Computed values

PET-OMat-S (machine-learned potential) run on Ta2Pd (I4/mcm, #140) finished: mean atomic volume = 18 Å³ per atom
PBEsol run on Ta2Mo3 (I4/mmm) finished: mean atomic volume = 16 Å³ per atom
HSE06 run on ScTi3 (P6_3/mmc, #194) finished: mean atomic volume = 19 Å³ per atom
PET-OMAD-S (machine-learned potential) run on MoTaNb2C2 (P3m1, #156) finished: mean atomic volume = 13 Å³ per atom
PBEsol run on GaAlSb2 (P-4m2, #115) finished: mean atomic volume = 29 Å³ per atom
PET-OMAD-S (machine-learned potential) run on Mg6IrRh2Cu3 (C2/m, #12), at 3 gigapascals finished: mean atomic volume = 14 Å³ per atom
LDA run on CuInS2 (R3m, #160) finished: mean atomic volume = 20 Å³ per atom; vs experiment: CuInS2 (I-42d): volume 21.22 Å³/atom (diffraction)
PET-OMAD-S (machine-learned potential) run on Cs2AgAs (Cmcm), +3% biaxial strain in the (001) plane finished: mean atomic volume = 36 Å³ per atom